First-principles data

DFT-PBE predicts that TaVCSi [R3m, rhombohedral] (uniaxial strain ε = -2% along [0001]) has a mean transverse normal strain of 0.770 %.

DFT-PBEsol predicts that cubic AlSb has a hole conductivity effective mass (directional harmonic mean) of 0.159 mₑ. In the lab, AlSb (F-43m) shows a hole mass of 0.4 m_e.

DFT-PBE predicts that FeGe3SeSTe2 [Pm, monoclinic] (remark: not the ground state) has a magnetic moment of 0.50 μB per atom.

DFT-PBEsol gives Zn4As2S [P3m1, trigonal] a lowest zone-center optical phonon frequency (negative if imaginary) of -38.13 1/cm.

r2SCAN+rVV10 predicts that WMo3S4Se4 [P3m1] (+2% biaxial strain in the (0001) plane, other dimensions held) has a calculated bandgap energy of 0.28 eV.

DFT-PBE predicts that Ru2LaKO6 [P4/mmm, tetragonal] has a density of states within about 0.2 eV of the Fermi energy of 0.703 states/eV per atom.

DFT-r2SCAN predicts that Ta3Al5 [Pmmm] (+2.4% biaxial strain in the (010) plane, other dimensions held) has a density of states within about 0.2 eV of the Fermi energy of 0.452 states/eV per atom, an elastic strain energy of 19.35 meV atom⁻¹ and a ⟨σ_∥⟩ (tension positive) of 7.608 GPa.

PET-OMAD-S (machine-learned potential) predicts that D022-Ga3Ti has a volume of 15.2 Å³ per atom. Experimentally, it has a volume of 15.75 Å³/atom (diffraction).

rSCAN predicts that Fe4C [Pm-3m] (spins ferromagnetic) has a magnetic moment of 1.98 μB per atom.

GLLB-SC predicts that ordered Mg0.5Zn0.5O [P-4m2, tetragonal] ((001) biaxial strain, ε = +2.4%) has an electron effective mass of 0.34 mₑ.

LAK gives PbSc2ZrO6 [R32] a calculated bandgap energy of 2.90 eV.

PBEsol+D3(BJ) predicts that 2H delafossite AlAgO2 has an electron effective mass of 0.50 mₑ.